DFT results

triclinic C5H5NTe3 [P-1, no. 2] was studied in rVV10, where its lattice constant a equals 4.518 Å, its lattice parameter b equals 7.248 Å, its cell length c equals 13.59 Å, its volumetric mass density equals 3.625 g/cc and its ⟨d_NN⟩ equals 1.408 Å.

Within r2SCAN+rVV10, monoclinic Bi4Pb4Se5Te5 [Pm, no. 6] (+2.4% biaxial strain in the (001) plane) is found to have a lattice constant a of 7.717 Å, a lattice parameter b of 4.462 Å, a cell length c of 16.93 Å, a volumetric mass density of 7.683 g/cc, a ⟨d_NN⟩ of 3.038 Å and a shortest Bi–neighbor distance in the first coordination shell of 2.865 Å.

monoclinic Sn4Ge2Se3Te3 [P2/m, no. 10] (at 2 GPa) was studied in DFT (r2SCAN), where its lattice constant a equals 7.285 Å, its lattice parameter b equals 4.233 Å, its cell length c equals 10.44 Å, its volumetric mass density equals 6.395 g/cc, its ⟨d_NN⟩ equals 2.939 Å and its shortest Te–neighbor distance in the first coordination shell equals 2.947 Å.

Within DFT (PBEsol), orthorhombic Ir2MnTa [Pmmm, no. 47] (+1.5% biaxial strain in the (001) plane) (remark: not the ground state) is found to have a lattice constant a of 3.810 Å, a lattice parameter b of 3.934 Å, a cell length c of 3.831 Å, a volumetric mass density of 17.94 g/cc, a ⟨d_NN⟩ of 2.701 Å and a shortest Mn–neighbor distance in the first coordination shell of 2.702 Å.

Within r2SCAN+D3(BJ), Te3As4 [R-3m] is found to have a lattice constant a of 3.966 Å, a cell length c of 79.48 Å, a volumetric mass density of 6.280 g/cc, a ⟨d_NN⟩ of 2.765 Å, a shortest As–neighbor distance in the first coordination shell of 2.594 Å and a longest As–neighbour distance in the first coordination sphere of 2.962 Å.

WAlO4 [Cmmm] was studied in DFT (r2SCAN), where its lattice constant a equals 6.333 Å, its lattice parameter b equals 6.635 Å, its cell length c equals 2.827 Å, its volumetric mass density equals 7.682 g/cc, its ⟨d_NN⟩ equals 1.896 Å and its shortest W–neighbor distance in the first coordination shell equals 1.905 Å. Measurements on WAlO4 (C2/m) find a density of 7.69 g/cm³ (single crystal).

Within DFT (r2SCAN), orthorhombic Co2C (dicobalt carbide) [Pnnm, no. 58] is found to have a lattice constant a of 4.323 Å, a lattice parameter b of 4.327 Å, a cell length c of 2.860 Å, a volumetric mass density of 8.064 g/cc, a ⟨d_NN⟩ of 1.886 Å and a shortest Co–neighbor distance in the first coordination shell of 1.886 Å. In the lab, it shows a = 4.371, b = 4.447, c = 2.897 Å (diffraction, on the paper's own axes) and a density of 7.76 g/cm³.

Within DFT (r2SCAN), trigonal AlIrBaO6 [P312, no. 149] is found to have a lattice constant a of 5.101 Å, a cell length c of 5.697 Å, a volumetric mass density of 5.854 g/cc and a ⟨d_NN⟩ of 1.982 Å.